Simulation summary

Compound	Space group	System	Method	Remark	Volume [Å³ per atom]	experimental value
beta-Sn3N4	P63/m	-	SevenNet-l3i5+D3(BJ) (machine-learned potential)	-	17.0	-
hexagonal BAs	P63/mmc	+1.5% (0001) biaxial strain	r2SCAN+rVV10	-	19.0	unstrained BAs (F-43m): volume = 13.63 Å³/atom (diffraction)
α-Zn3P2	P42/nmc	-2% uniaxial strain along [110]	MACE-MPA-0+D3(BJ) (machine-learned potential)	-	18.0	unstrained Zn3P2 (P42/nmc): volume = 18.59 Å³/atom (diffraction)
hexagonal Rb4PCl	P-6m2	-	PBEsol	-	34.9	-
trigonal intermetallic Mo2CuCo	P3m1	-	PBEsol	-	13.4	-
orthorhombic IrAsS	Pmn21	-	PET-MAD-S 1.6 (machine-learned potential)	-	17.0	-
PtCo2Al6	P4/mmm	at 8 GPa	EAM (force field)	doubtful: it relaxed to a cell whose proportions differ from the given one's by over 8%	15.7	-
rhombohedral hafnium titanium niobium nitride HfTi2Nb2N5	R-3m	-	PET-MAD-S 1.6 (machine-learned potential)	-	10.5	-
trigonal tungsten zirconium sulfide W2ZrS6	P3m1	-	GFN1-xTB (tight binding)	-	18.3	-
Cd4S3Se	Pmm2	-	Stillinger-Weber (force field)	-	25.5	-
rock-salt CdO	-	-	LDA	-	12.6	volume = 12.95 Å³/atom (diffraction)
GeSiO4	P1	P1 order with 25% unlike pairs	PBE	-	16.3	-